Computed values

Calculations on Mn4C (Pm-3m) with r²SCAN yield a heat of formation of -0.08 eV/atom.
With r²SCAN, we obtain for Mg2Cr3TiS8 (R-3m) a heat of formation of -1.32 eV/atom.
With r²SCAN, we obtain for rock salt LaBi a heat of formation of -1.30 eV/atom. Measurements on LaBi (Fm-3m) find a formation enthalpy of -53 kcal/mol (NaCl type).
With r²SCAN, we obtain for O6 Sn1 Ti2 (No. 162) a heat of formation of -2.79 eV/atom.
With r2SCAN+U, we obtain for Co1 Ga2 O4 (No. 91) a heat of formation of -1.94 eV/atom.
With r²SCAN, we obtain for B6 Hf3 Nb2 (No. 65) a heat of formation of -0.90 eV/atom.
With r²SCAN, we obtain for HfCuSi2 (P4/nmm) a heat of formation of -0.48 eV/atom.
With r2SCAN+rVV10, we obtain for Ac2 Mn1 O5 (No. 62) a heat of formation of -3.21 eV/atom.
With r²SCAN, we obtain for L21 Co2TaGa a heat of formation of -0.37 eV/atom.
With r²SCAN, we obtain for B1 Cl1 Mg2 N2 (No. 15) a heat of formation of -1.38 eV/atom.
With r²SCAN, we obtain for Fe5 Ga3 Ge2 (No. 63) a heat of formation of -0.05 eV/atom.
Calculations on S2 Sc3 (No. 166) with r²SCAN yield a heat of formation of -1.63 eV/atom.
With HSE06+D3, we obtain for Hg2PI (Pnma) a heat of formation of -0.15 eV/atom.
With r²SCAN, we obtain for Ir1 Sn1 Te1 (No. 14) a heat of formation of -0.40 eV/atom.
Calculations on As2 Ca1 Ti1 (No. 166) with r²SCAN yield a heat of formation of -1.18 eV/atom.
Calculations on Co1 Cu2 O4 (No. 227) with r2SCAN+U+rVV10 yield a heat of formation of -0.82 eV/atom.
With r2SCAN+U+rVV10, we obtain for Cu5 O10 P2 (No. 2) a heat of formation of -1.53 eV/atom.
With r2SCAN+rVV10, we obtain for Al1 Cu1 Te4 Zn2 (No. 121) a heat of formation of -0.47 eV/atom.
Calculations on Ag2 Ge1 Te4 Zn1 (No. 82) with r²SCAN yield a heat of formation of -0.22 eV/atom.
Calculations on In4 Te3 (No. 58) with r2SCAN+rVV10 yield a heat of formation of -0.38 eV/atom. In experiments on In4 Te3 (Pnnm), the formation enthalpy is -235.5 kJ/mol (powder, 298.15 K, bomb calorimetry of the reaction with Te to InTe).
With HSE06, we obtain for orthorhombic perovskite YbCrO3 a heat of formation of -2.90 eV/atom.
Calculations on Hf4 Ni3 P8 (No. 115) with r²SCAN yield a heat of formation of -0.96 eV/atom.
With r²SCAN, we obtain for ScAu8 (I4/mmm) a heat of formation of -0.27 eV/atom.
Calculations on wurtzite BeSe with r²SCAN yield a heat of formation of -0.93 eV/atom.
Calculations on Hf3 Pt4 Sb4 (No. 215) with r²SCAN yield a heat of formation of -0.93 eV/atom.
Calculations on Ba10 Cu15 Gd4 O35 Y1 (No. 47) with r²SCAN yield a heat of formation of -2.04 eV/atom.
With r²SCAN, we obtain for β-K3AlF6 (I4/m) a heat of formation of -3.44 eV/atom. Experimentally, K3AlF6 (tetragonal, I41/a) has a formation enthalpy of -3326.3 kJ/mol (298 K).
Calculations on Hf1 Ni2 Si1 (No. 194) with r²SCAN yield a heat of formation of -0.77 eV/atom.
Calculations on spinel ZnV2S4 with r²SCAN yield a heat of formation of -1.14 eV/atom.
With r2SCAN+rVV10, we obtain for Ge2 Te3 (No. 12) a heat of formation of 0.00 eV/atom.
Calculations on C2 Nb6 Ni3 V3 (No. 44) with r²SCAN yield a heat of formation of -0.38 eV/atom.
With r²SCAN, we obtain for B1 Fe6 Si2 (No. 189) a heat of formation of -0.27 eV/atom.